1. CsRbNaAs (cesium rubidium sodium arsenide) in P63mc: r2SCAN+D3(BJ)-ATM me* 0.17 m_0
2. Sb2O5 in Pbam: GGA-PBEsol D(E) averaged from about 0.4 eV below to about 0.4 eV above EF 0.112 states/eV per atom, energy relative to the C2/c phase 78.00 meV per atom
3. PdCo3GeSi3 in R3, at p = 5 GPa: PET-OMAD-S (machine-learned potential) volume per atom 11.4 A^3/atom
4. Cd4Se3Te in Cm: vdW-DF-cx volume per atom 29.7 A^3/atom
5. LuCdSn2 in P4/nmm: GGA-PBEsol D(E) averaged from about 0.2 eV below to about 0.2 eV above EF 0.430 states/eV per atom, Voigt–Reuss–Hill shear modulus 34.99 GPa, modulus of elasticity (Hill average) 89.74 GPa, elastic modulus C11 103.7 GPa, elastic modulus C12 63.51 GPa, elastic modulus C13 46.46 GPa
6. C12H4Cl4S4 in P21/c, at p = 3 GPa: DFT-LDA (remark: doubtful) me* 7.56 m_0
7. TiSHCl in R3m, biaxially strained by +1.6% in the (0001) plane: r²SCAN computed Eg 1.51 eV
8. CeLi2Zn3 intermetallic in P6/mmm: MACE-MPA-0 (machine-learned potential) elastic modulus C44 31.58 GPa, isotropic Poisson ratio (VRH) 0.269, polycrystalline longitudinal elastic wave velocity vl 4.074 km s⁻¹, polycrystalline transverse sound velocity 2.290 km s⁻¹, Debye temperature ΘD from the average sound velocity 289.4 K
9. LaAuTiO4 (lanthanum gold titanium oxide) in P4/nmm, at p = 9 GPa: GGA-PBEsol D(E) averaged from about 0.4 eV below to about 0.4 eV above EF 0.090 states/eV per atom
10. ReRh5Ni2 intermetallic in I4/mmm: mBEEF D(E) averaged from about 0.2 eV below to about 0.2 eV above EF 0.921 states/eV per atom, spin polarisation in the vicinity of the Fermi level -20.16 %, maximum atom-resolved spin moment 0.779 μB
11. benitoite-type BaSi4O9: rigid-ion Morse (force field) Voigt–Reuss–Hill shear modulus 51.87 GPa, modulus of elasticity (Hill average) 136.8 GPa, elastic modulus C11 205.6 GPa, elastic modulus C12 64.90 GPa, elastic modulus C13 81.79 GPa, elastic modulus C33 281.5 GPa
12. C26H10F4S4 in P21/c, at 2 GPa: PET-MAD-S 1.6+D3(BJ) (machine-learned potential) volume per atom 10.2 A^3/atom; vs experimental value: C26H10F4S4 (P21/c) at ambient pressure: volume = 11.46 Å³/atom (113 K, diffraction)
13. tetragonal CsO2 in I4/mmm: optB88-vdW (remark: doubtful: the average over energy may be far from the value at the Fermi level itself, and can even change the other way) D(E) averaged from about 0.2 eV below to about 0.2 eV above EF 2.293 states/eV per atom
14. W10O29 in P2/m: r²SCAN lattice parameter along the a axis 12.09 Å, lattice parameter b 3.775 Å, c-axis lattice parameter 23.70 Å, mass density 7.091 g/cm³, average nearest-neighbor distance 1.833 Å, lattice angle β of the conventional cell 94.40 degrees; vs experimental value: a = 12.08, b = 3.782, c = 23.62 Å (polycrystal, powder X-ray diffraction, on the paper's own axes), density = 7.15 g/cm³ (β-tungsten oxide (WO2.9), monoclinic)
15. Co3Pt2PdNi2 intermetallic in Pmmm, +2.4% strain applied along the [001] axis: MS1 computed Eg 0.00 eV
16. C4O2S4 in P21/c: DFT-LDA me* 1.65 m_0
17. W4Cr3ReSn4 intermetallic in Amm2: r2SCAN+rVV10 formation energy 0.16 eV per atom
18. Sr4Hf3O10 in I4/mmm, at 10 GPa: GGA-PBEsol computed Eg 3.68 eV
19. Sn2Pb2SSe3 in P3m1, at p = 3 GPa: TASK me* 0.20 m_0
20. AlGa3N4 (aluminum gallium nitride) in Pmm2: LAK computed Eg 3.11 eV; vs experimental value: AlGa3N4 (alloy, P63mc): band gap = 3.95 eV (film, 106 nm, 300 K, spectroscopic ellipsometry)
21. Ti5Ir intermetallic in C2/m: r2SCAN+D3(BJ)-ATM formation energy -0.38 eV per atom
22. InPb2 intermetallic in I4/mmm: DFT-LDA volume per atom 27.8 A^3/atom
23. ScGaAl2P4 (scandium gallium aluminum phosphide) in C2/m: r²SCAN avg. NN distance at the P site (6 neighbors) 2.575 Å
24. C8O4Se2 in Pnnm: r2SCAN+D3(BJ) volume per atom 14.8 A^3/atom; vs experimental value: volume = 15.39 Å³/atom (diffraction)